Dy2O2Te (I4/mmm): theory against experiment

### Lattice constant c
| source | value | notes |
|---|---|---|
| DFT (PBE) | 12.69 Å | calculated |
| measured | 12.39 Å | powder X-ray diffraction |
| measured | 12.403 Å | diffraction |

### Volume
| source | value | notes |
|---|---|---|
| r²SCAN+rVV10 | 18.74 Å³/atom | calculated |
| DFT (PBE) | 19.81 Å³/atom | calculated |
| r2SCAN meta-GGA | 19.03 Å³/atom | calculated |
| CHGNet 0.3.0 (machine-learned potential) | 19.2 Å³/atom | calculated |
| HSE06 hybrid DFT | 19.03 Å³/atom | calculated |
| MACE-MPA-0 (machine-learned potential) | 19.07 Å³/atom | calculated |
| measured | 19.09 Å³/atom | diffraction |

### Lattice constant a
| source | value | notes |
|---|---|---|
| DFT (PBE) | 3.951 Å | calculated |
| measured | 3.921 Å | powder X-ray diffraction |
| measured | 3.923 Å | X-ray diffraction |